Simulation summary

| crystal | symmetry | system | measured | method | remark | result |
|---|---|---|---|---|---|---|
| Ge4Si11C | Cm | neutral Si vacancy (site 4 of 11), 32-atom cell | - | GFN1-xTB (tight binding) | - | density of electronic states g(E) within roughly 0.4 eV on either side of the Fermi level 0.253 states/eV per atom |
| triclinic ZnSnO₂ | P1̄ | - | - | DFT-PBEsol | - | computed bandgap energy 1.47 eV |
| MoZnInF6 | P312 | - | - | MACE-MPA-0 (machine-learned potential) | - | GH 12.54 GPa; E_VRH 33.22 GPa; stiffness matrix element C11 67.48 GPa; stiffness matrix element C12 34.10 GPa; stiffness matrix element C13 18.64 GPa; stiffness matrix element C33 33.49 GPa |
| rhombohedral Ga₂Zn₂Ca₂Ba | R3̄m | - | - | DFT (r2SCAN) | - | density of electronic states g(E) within roughly 0.2 eV on either side of the Fermi level 0.395 states/eV per atom |
| rhombohedral Ga₂NiFe₄ | R3̄m | neutral Ni_Fe center (next to 7 Fe, 4 Ga and 3 Ni), 28-atom supercell, referenced to the pure elements | - | r²SCAN+rVV10 | doubtful: it includes the strain energy of another functional's geometry | ΔEf -0.28 eV |
| Zn2ZrTiSn2O10 | Cm | - | - | OFR2 | doubtful: it includes the strain energy of another functional's geometry | mixing energy relative to Zn₂ZrTi₃O₁₀ and Zn₂ZrSn₃O₁₀ in the Cm structure 17.53 meV atom⁻¹ |
| orthorhombic Cu₂SiS₂Se (010) | Imm2 | 11.0 Å slab | - | mBEEF | - | IP 4.82 eV |
| RuB | I41md | - | - | WC | - | density of electronic states g(E) within roughly 0.2 eV on either side of the Fermi level 0.656 states/eV per atom; ⟨vF⟩ 3.078 10⁵ m/s |
| rhombohedral ordered In₀.₅Al₀.₅N | R3m | neutral V_N center (next to 4 In), supercell size: 32 atoms | - | DFT (r2SCAN) | - | average nearest-neighbor outward relaxation at the defect site -0.089 Å; maximum host-atom displacement 0.126 Å |
| rhombohedral BiRh₂MgO₆ | R3 | - | - | hybrid DFT (HSE06) | doubtful: the average over energy may be far from the value at the Fermi level itself, and can even change the other way | density of electronic states g(E) within roughly 0.4 eV on either side of the Fermi level 0.241 states/eV per atom |
| rhombohedral NiHfSi (101̄1) | R3̄m | 3.5 Å slab | - | DFT (r2SCAN) | - | mean nearest-neighbor separation 2.371 Å; film thickness measured between the outermost atomic centers 2.237 Å; minimum atomic pair distance r_min 2.258 Å |
| trigonal Pb₂BaS₃ | P3̄m1 | P_S center (next to 3 Ba and 3 Pb), with 8.33% phosphorus | - | DFT-PBEsol | doubtful: the moment doesn't fit the electron count, so bands are partly filled on this k-mesh | cell spin magnetic moment 0.662 μ_B; largest atomic spin magnetic moment 0.139 μ_B |
| orthorhombic Sn₂SSe₂Te (110) | Imm2 | 10.9 Å slab | - | DFT-PBEsol | - | mean nearest-neighbor separation 2.658 Å; film thickness measured between the outermost atomic centers 9.434 Å; minimum atomic pair distance r_min 2.470 Å |
| triclinic ZnSn₂PbS₄ | P1 | Al_Zn center, sublattice concentration 1/4 | - | PET-OMat-S (machine-learned potential) | - | ΔE_sub -0.73 eV |
| cubic AlNiMoTa (110) | F4̄3m | 6.5 Å slab | - | vdW-DF3-opt2 | - | WF 4.70 eV |
| CeCuOS | P4/nmm | - | volume = 16.06 Å³/atom (diffraction) | SevenNet-0 (machine-learned potential) | - | average volume per atom 16.0 Å³ per atom |
| BaNiSnGe2 | I4mm | (100) surface, 9.1 Å film | - | hybrid DFT (HSE06) | doubtful: it includes the strain energy of another functional's geometry | surface energy per unit area 0.68 J m⁻² |
| trigonal Ru₂Mo | P3m1 | - | - | hybrid DFT (HSE06) | - | density of electronic states g(E) within roughly 0.4 eV on either side of the Fermi level 0.699 states/eV per atom |
| monoclinic AlNiPt₂Co₂ | C2/m | - | - | PBEsol+DMFT | - | maximum dynamically screened moment of a d shell in the paramagnetic state 1.316 μ_B; largest instantaneous d-electron local moment 1.765 μ_B; m*/m_band 3.487 |
| rhombohedral Hf₂Be₁₇ | R3̄m | neutral V_Be center (12-fold site), supercell size: 38 atoms | - | HSE12s+SOC | - | density of electronic states g(E) within roughly 0.4 eV on either side of the Fermi level 0.158 states/eV per atom |
| rhombohedral Ru₇Ta₆ (101̄1) | R3̄m | 13.1 Å slab | - | DFT (r2SCAN) | - | surface energy per unit area 2.66 J m⁻² |
| orthorhombic TiAg₂K₂Se₄ | C222 | Sr_K center, sublattice concentration 1/8 | - | PBEsol0 | - | computed max. energy gap near EF 1.371 eV; computed energy gap between occupied and unoccupied states 0.985 eV; cell spin magnetic moment 1 μ_B; largest atomic spin magnetic moment 0.411 μ_B |
| tetragonal NiFe₂Hf₃ | P4/mmm | Pt_Ni center, sublattice concentration 1/4 | - | hybrid DFT (HSE06) | - | ΔE_sub -1.53 eV |
| RuAl6 | Cmcm | Ge substituting for Ru, 1 in 4 | - | hybrid DFT (HSE06) | - | density of electronic states g(E) within roughly 0.4 eV on either side of the Fermi level 0.310 states/eV per atom |
| tetragonal ordered In₀.₆Ga₀.₄N | I4̄m2 | Cd_In center (site 2 of 2), sublattice concentration 1/15 | - | r²SCAN+D3(BJ) | - | ΔE_sub 2.37 eV |
| rhombohedral Al₃In₃PAs₅ | R3 | neutral Alᵢ center, 24-atom supercell, referenced to the pure elements | - | MACE-MPA-0 (machine-learned potential) | - | ΔEf 1.72 eV |
| Ruddlesden–Popper V₂Sr₃O₇ | - | - | - | DFT-PBEsol | - | density of electronic states g(E) within roughly 0.4 eV on either side of the Fermi level 0.315 states/eV per atom |
| monoclinic Y₃PAs₂ | C2/m | - | - | r²SCAN+D3(BJ) | - | density of electronic states g(E) within roughly 0.4 eV on either side of the Fermi level 0.089 states/eV per atom |
| hexagonal Sc₇P₃ | P6₃mc | W_Sc center (site 1 of 3), sublattice concentration 1/28 | - | DFT-PBEsol | - | ΔE_sub 0.82 eV |
| tetragonal Zn₄FeZr₅ (110) | P4/mmm | 9.2 Å slab | - | DFT-PBEsol | - | density of electronic states g(E) within roughly 0.2 eV on either side of the Fermi level 0.868 states/eV per atom; largest atomic spin magnetic moment 0.000 μ_B |
| NiSn | P63/mmc | - | - | PBEsol+DMFT | - | maximum dynamically screened moment of a d shell in the paramagnetic state 0.050 μ_B; largest instantaneous d-electron local moment 0.969 μ_B; m*/m_band 1.207 |
| ScPd14Zn | P4/mmm | - | - | DFT (LDA) | - | density of electronic states g(E) within roughly 0.4 eV on either side of the Fermi level 1.107 states/eV per atom |